Crystal; Space group; Functional; Remark; Formation energy [eV/atom]; measured
In4AsSb3; C2/m; BEEF-vdW; doubtful: it includes the strain energy of another functional's geometry; 0.05; -
Pb2HgS3; C2/m, #12; r²SCAN+SOC; -; -0.42; -
Co7PdNi2; P3m1, #156; LDA; doubtful: it includes the strain energy of another functional's geometry; 0.09; -
Ag3AsO3; R3c; r²SCAN+D4; -; -0.69; -
Zr2TaMoC4; R3m, #160; PBEsol; -; -0.63; -
PbGeGa2F10; C2, #5; AM05; doubtful: it includes the strain energy of another functional's geometry; -2.54; -
Pd2Cu7Al3; Imm2, #44; BEEF-vdW; doubtful: it includes the strain energy of another functional's geometry; -0.29; -
Ti3Ru; Immm, #71; r2SCAN; -; -0.44; -
cotunnite PbCl2; Pnma; PBEsol; -; -1.18; formation enthalpy = -359.5 kJ/mol (at 298 K)
MnFeS3; P21/m, #11; r2SCAN; doubtful; -0.64; -
Cs2Y2S3Te; P3m1, #156; HSE06; -; -1.92; -
Fe5Pt4Ni; Pmmm, #47; r2SCAN; doubtful: it includes the strain energy of another functional's geometry; -0.27; -
Pt4SeS3O16; Imm2; r2SCAN; -; -0.63; -
Ti3Al; I4/mmm; r2SCAN; -; -0.28; Ti3Al (P63/mmc): formation enthalpy = -100 kJ/mol
La12Ag2AuZn6Al3; C2/m, #12; PBEsol; -; -0.32; -
RhCo2Pt; I-4m2, #119; SevenNet-0 (machine-learned potential); -; -0.05; -
MgPd8; I4/mmm, #139; vdW-DF3-opt1; doubtful: it includes the strain energy of another functional's geometry; -0.24; -
SrCaIn2Al2Te8; P422; PBEsol; -; -0.74; -
MgCr5Te6Se2; R3m; r2SCAN; -; -0.60; -
Cd4ZnSeTe4; Cm, #8; r²SCAN+D4; doubtful: it includes the strain energy of another functional's geometry; -0.57; -
SnSi6Ge5; P1, #1; mBEEF; doubtful: it includes the strain energy of another functional's geometry; 0.27; -
AgAlSTe; Cc; WC; doubtful: it includes the strain energy of another functional's geometry; -0.50; -
RbNbCl6; R-3m, #166; MS-B86bl; doubtful: it includes the strain energy of another functional's geometry; -1.43; -
3R-CaGe2; R-3m, #166; rMS-RPBEl; doubtful: it includes the strain energy of another functional's geometry; -0.47; -